Calculated properties

Calculations on Sr3HfFeRuO9 (space group P3m1) with DFT-r2SCAN yield a theoretical band gap of 0.0 eV. With r²SCAN+rVV10, we obtain for the (001) surface of LaNiAu2 (space group Cmcm) (11.2 Å film) a theoretical band gap of 0.0 eV. Calculations on La2CuAl6Si4 (space group R-3m) with DFT-HSE06 yield a theoretical band gap of 0.0 eV. Calculations on NaBeP (space group P4/nmm) with N12-SX yield a theoretical band gap of 2.1 eV. With DFT-PBEsol, we obtain for LaCO3F (space group P-62m) a theoretical band gap of 4.4 eV. Calculations on the (110) surface of ZrNb4Mn5 (space group P4/mmm) (8.6 Å film) with DFT-r2SCAN yield a theoretical band gap of 0.0 eV. With DFT-r2SCAN, we obtain for a (001)-cut slab of Sc5Bi4Se (~15 Å thick, indexed on the ordered crystal's axes, outermost Bi replaced by In) a theoretical band gap of 0.0 eV. With DFT (LDA), we obtain for an ordered LiTe0.5S1.5(001) slab (space group P21/c) (d_slab = 11.5 Å) a theoretical band gap of 0.9 eV. Measurements on bulk LiTe0.5S1.5 (P21/c) find a band gap of 1.95 eV (powder, diffuse reflectance). With DFT-HSE06, we obtain for a Cu2Si(10-10) slab (space group P-62m) (d_slab = 9.9 Å) a theoretical band gap of 0.0 eV. With DFT-PBEsol, we obtain for the (110) surface of Cs2ThH2S4 (space group P-1) (6.5 Å film) a theoretical band gap of 2.5 eV. Calculations on a La2RuFeSi4(010) slab (space group Amm2) (d_slab = 6.3 Å) with DFT-HSE06 yield a theoretical band gap of 0.0 eV. With r²SCAN+SOC, we obtain for the (11-20) surface of BaAgZn2 (space group R3m) (11.2 Å film) a theoretical band gap of 0.0 eV.